{"compound": "NiPt", "space_group": "C2/m", "observed": "Ni0.5Pt0.5 (alloy, Fm-3m): ordered moment = 0.28 μB (for Ni, magnetic diffuse neutron scattering)", "method": "WC", "density of states within about 0.4 eV of the Fermi level [states/eV per atom]": 1.433, "spin polarisation near the Fermi level [%]": -44.48, "largest spin moment on one atom [μB]": 0.755}
{"compound": "ZrRhAl5", "space_group": "P4/mmm", "system": "Zn substituting for Al (12-fold site), 10% Zn", "method": "WC", "density of states within about 0.4 eV of the Fermi level [states/eV per atom]": 0.271}
{"compound": "NiCr₂Te₄", "space_group": "#141", "system": "Mg substitutional on Cr, 1-in-8 replacement", "method": "vdW-DF2", "density of states within about 0.4 eV of the Fermi level [states/eV per atom]": 0.578, "spin polarisation near the Fermi level [%]": 20.94, "net spin moment of the cell [μB]": 16.69, "largest spin moment on one atom [μB]": 3.053}
{"compound": "YbSb₂O₄Cl", "space_group": "#123", "method": "r2SCAN meta-GGA", "density of states within about 0.4 eV of the Fermi level [states/eV per atom]": 0.321}